hexagonal TiNbN$_2$ (P$\bar{6}$m2) by PET-OMAD-S (machine-learned potential) -> shear modulus (VRH average) 146.1 GPa, Hill-averaged Young's modulus 371.7 GPa, single-crystal elastic constant C11 493.0 GPa, single-crystal elastic constant C12 169.3 GPa, single-crystal elastic constant C13 155.4 GPa, single-crystal elastic constant C33 503.6 GPa
rhombohedral TaTiN$_2$ (R$\bar{3}$m) by r2SCAN meta-GGA -> V/N 10.1 Å^3/atom
Mo$_2$SeS$_3$, free-standing 2D crystal, uniaxial strain of +0.8% parallel to the shortest primitive vector by HSE06@PBE -> valence band maximum below the vacuum level 5.84 eV
Mg$_2$SiSe$_6$S, free-standing 2D crystal, both in-plane lattice constants changed by +1.5% by PW91 (remark: doubtful: the cells may differ in a second way, such as a distortion that only some of them made, so their differences needn't come from the stated change) -> valence band maximum below the vacuum level 6.09 eV
θ-Al$_2$O$_3$, -3% equibiaxial strain in (001) by DFT (PBEsol) -> mean in-plane stress (negative in compression) -10.04 GPa
PbSe, free-standing 2D crystal by revPBE -> theoretical E$_g$ (direct) 1.276 eV
SnSi2Ge3 (Cm), Cm order by PET-OMat-S (machine-learned potential) -> shear modulus (VRH average) 41.13 GPa, Hill-averaged Young's modulus 100.4 GPa, frequency of the highest optical mode at Γ in the computed cell 383.1 cm^-1, total-energy difference E − E(ordered Imm2) 14.54 meV atom⁻¹
α-cristobalite GeO2 (P41212), -2.4% biaxial strain in the (001) plane, other dimensions held by HSE06 hybrid DFT -> theoretical VBM–CBM gap 4.98 eV; vs lab value: unstrained GeO2 (rutile, P42/mnm): band gap 4.6 eV
Sr2RuCrO6 (I4/m) by r2SCAN meta-GGA -> maximum site-projected spin moment 2.740 μ_B
monoclinic NbLaBa$_2$O$_6$ (C2/m), +1% equibiaxial strain in (100) by DFT (PBE) -> V/N 16.7 Å^3/atom; vs lab value: unstrained NbLaBa2O6 (C2/m): volume 15.61 Å³/atom (300 K, diffraction)
elpasolite AlLiNa$_2$H$_6$ by DFT (PBEsol) -> lowest zone-center optical phonon frequency (negative if imaginary) -298.2 cm^-1, mean electronic dielectric constant ε$_∞$ 3.766, static refractive index n(0) averaged over directions 1.941, refractive index difference n$_e$ − n$_o$ 0.000
orthorhombic SnGe (Imm2), +0.5% equibiaxial strain in (001) by GFN1-xTB (tight binding) -> energy difference ΔE with respect to the unstrained lattice 0.372 meV atom⁻¹, mean in-plane stress (negative in compression) 0.398 GPa